First-principles data

At the PBEsol level, Y2Pt6B in Fm-3m shows a mean atomic volume of 16 Å³ per atom.

At the PET-MAD-S 1.6 (machine-learned potential) level, SnCd3SeTe3 in Amm2 shows a mean atomic volume of 33 Å³ per atom.

At the r2SCAN level, NbNiGe in P4/nmm, #129 shows a mean atomic volume of 14 Å³ per atom.

According to PET-OMat-S+D3(BJ) (machine-learned potential), Be₄CdTe₅ in I4̄m2, #119 has a mean atomic volume of 24 Å³ per atom.

At the PBEsol level, NbPt₃ in P2₁/m, #11 (at a pressure of 10 GPa) shows a mean atomic volume of 15 Å³ per atom. As measured, NbPt3 (P21/m) at ambient pressure has a volume of 15.35 Å³/atom (diffraction).

At the BEEF-vdW level, CrSi in P213 (-1.5% uniaxial strain along [110]) shows a mean atomic volume of 12 Å³ per atom. When unstrained CrSi (P213) is measured, the volume is 12.33 Å³/atom (diffraction).

At the HISS level, RuCoNi₂Si₈ in R3̄m, #166 (at a pressure of 6 GPa) shows a mean atomic volume of 13 Å³ per atom.

At the mBEEF level, MgBeSi₂As₄ in I4̄, #82 (biaxial ε_∥ = -1%, (001) plane) shows a mean atomic volume of 21 Å³ per atom.